Simulation summary

[DFT-PBEsol] HfWO₄ [Cmmm, No. 65], (010) slab, 6.9 Å film: mean distance to the nearest neighbour = 1.973 Å, distance between the film's outermost nuclei = 6.341 Å, shortest distance between two atoms = 1.906 Å
[MACE-MPA-0+D3(BJ) (machine-learned potential)] HfGeO₄ [P2₁/m, No. 11]: elastic Debye temperature = 346.2 K
[SevenNet-0 (machine-learned potential)] YScTa2O8 [P2]: bulk modulus = 144 GPa
[DFT-PBE] hcp Fe [P63/mmc] (remark: doubtful): volume = 10.2 Å³ per atom; vs experiment: Fe (Im-3m): volume 11.70 Å³/atom (8 K, diffraction)
[HSE06@PBE] ordered Mg₀.₅Zn₀.₅O [P4/mmm, No. 123], (110) slab, 8.5 Å film: calculated smallest direct gap = 4.272 eV; vs experiment: Mg0.5Zn0.5O (alloy, P63mc): band gap 4.5 eV (film)
[PBEsol+D3(BJ)] ordered Hg₀.₂Zn₀.₈S [R3m, No. 160], (112̄0) slab, 3.8 Å film: ionization energy = 6.10 eV
[PBE+D3(BJ)] MgCdTe2 [I-42d], (110) surface, 9.1 Å film: ionization energy = 5.59 eV
[DFT-PBEsol] LiI, film with its surfaces parallel to the (110) planes, about 10 Å thick, with Ag for the outermost Li: electron affinity = 4.17 eV
[DFT-r2SCAN] ThOs₂B₂ [Fddd, No. 70]: lattice constant a = 6.594 Å, lattice constant b = 9.075 Å, lattice constant c = 10.13 Å
[DFT-PBEsol] rutile GeO₂ [P4₂/mnm, No. 136], (001) slab, 7.2 Å film: surface energy = 2.30 J/m²
[vdW-DF2] Co2ZrSi2 [I4/mmm], (100) surface, 5.6 Å film: density of states within about 0.2 eV of the Fermi level = 1.043 states/eV per atom
[DFT (LDA)] ordered Mg₀.₅Zn₀.₅S₀.₅Se₀.₅ [P3m1, No. 156], (112̄0) slab, 10.1 Å film: calculated band gap = 2.22 eV
[DFT-PBEsol] Mn₂CoAu [P4/mmm, No. 123] (remark: not the ground state): volume = 13.5 Å³ per atom
[HSE06+D3(BJ)] InGa₃Al₂N₆ [P3m1, No. 156], Ge(N) defect (site 3 of 6), 1 in 18 (remark: doubtful: differences from other cells or methods may come from unequal k-meshes, smearings or other settings): calculated widest gap near the Fermi level = 0.727 eV, net spin moment of the cell = 0.013 μB, largest spin moment on one atom = 0.002 μB
[PET-MAD-S 1.6 (machine-learned potential)] ZrGe₂Si₃N₈ [Pm, No. 6]: bulk modulus = 190 GPa
[DFT-PBE] Mg4ZrN4 [P-43m], Na substituting for Mg (site 2 of 2), 1 in 16: substitution energy = 2.49 eV
[DFT (LDA)] GaSe [P6̄m2, No. 187], 2D form, 3 layers: ionization energy = 5.52 eV; vs experiment: GaSe (P-6m2): ionisation energy 5.4 eV (ultraviolet photoemission in ultrahigh vacuum)
[PBE0@PBE] Al₂S₃ [R3̄c, No. 167], (0001) slab, 8.2 Å film: ionization energy = 8.04 eV
[DFT-PBE] Tc₂Al [I4/mmm, No. 139]: density of states within about 0.4 eV of the Fermi level = 0.487 states/eV per atom
[DFT-r2SCAN] SiGe5 [I-4m2]: formation energy = 0.01 eV per atom
[EAM (force field)] fcc Cu: bulk modulus = 139 GPa; vs experiment: bulk modulus 140 GPa (cold-drawn)
[HSEsol] ordered Sc₀.₅In₀.₂₅Al₀.₂₅N [P3m1, No. 156], (112̄0) slab, 6.9 Å film: ionization energy = 5.19 eV
[DFT-HSE06] Ga4Al2N3P3 [P3m1], S substituting for P (site 1 of 3), 1 in 9 (remark: doubtful): net spin moment of the cell = 0.500 μB, largest spin moment on one atom = 0.027 μB
[DFT-r2SCAN] Ga2SeS, sheet: electron affinity = 3.59 eV
[DFT (LDA)] CrNbO₄ [I4̄m2, No. 119]: density of states within about 0.2 eV of the Fermi level = 0.158 states/eV per atom, spin polarisation near the Fermi level = 70.28 %, largest spin moment on one atom = 2.285 μB
[DFT (LDA)] hexagonal TaB₂, Hᵢ⁰ defect, under +0.75% of biaxial strain in the (0001) plane, 24-atom cell, B-rich (remark: doubtful: it includes the strain energy of another functional's geometry): formation energy = 1.91 eV
[DFT (LDA)] Nb₆CdIn [Pm3̄, No. 200]: formation energy = 0.05 eV per atom
[DFT-HSE06] Al2O3, (0001) film, about 9 Å thick, with Ga for the outermost Al: calculated smallest direct gap = 5.600 eV
[PET-OMat-S (machine-learned potential)] Fe₂CoRh [Fm3̄m, No. 225]: bulk modulus = 172 GPa
[DFT-PBE] ordered Hf₀.₈Zr₀.₂N [Immm, No. 71], (010) slab, 6.8 Å film: work function = 2.28 eV
[PET-MAD-S 1.6 (machine-learned potential)] NiCu₃ [Pmmm, No. 47]: volume = 11.1 Å³ per atom
[DFT (LDA)] CoWP [Pnma], (001) surface, 6.7 Å film (remark: doubtful: it includes the strain energy of another functional's geometry): surface energy = 3.00 J/m²